Simulation summary

At the PET-OMAD-S (machine-learned potential) level, monoclinic Cu$_{3}$PS$_{4}$ (Pm, monoclinic) shows a volume of 17.0 Å³ per atom. Experimentally, Cu3PS4 (Pmn21) has a volume of 17.52 Å³/atom (diffraction).

At the GGA-PBEsol level, monoclinic Mo$_{2}$Nb$_{2}$CN$_{3}$ (P2/m, monoclinic) shows a volume of 10.2 Å³ per atom.

At the r²SCAN level, tetragonal BiAuCs$_{2}$I$_{6}$ (P4/mmm, tetragonal) shows a volume of 45.1 Å³ per atom.

At the GGA-PBE level, orthorhombic CoSi (Pnma, orthorhombic) shows a volume of 11.7 Å³ per atom.

At the SCC-DFTB (tight binding) level, hcp Ag (biaxial ε$_{∥}$ = -0.75%, (11$\bar{2}$0) plane) shows a volume of 19.2 Å³ per atom. Experiment gives unstrained Ag (P63/mmc) a volume of 17.81 Å³/atom (diffraction).

At the PET-OMAD-S (machine-learned potential) level, rhombohedral ordered Si$_{2.5}$Ge$_{0.5}$C$_{2}$ (R3m, rhombohedral) (under 5 GPa) shows a volume of 11.8 Å³ per atom.

At the GGA-PBEsol level, hexagonal HgS (P6$_{3}$mc, hexagonal) (biaxial ε$_{∥}$ = +2.25%, (0001) plane) shows a volume of 26.2 Å³ per atom. As measured, unstrained HgS (F-43m) has a volume of 25.05 Å³/atom (diffraction).

According to GGA-PBEsol, tetragonal AgCuCl$_{2}$ (P$\bar{4}$m2, tetragonal) has a volume of 21.6 Å³ per atom.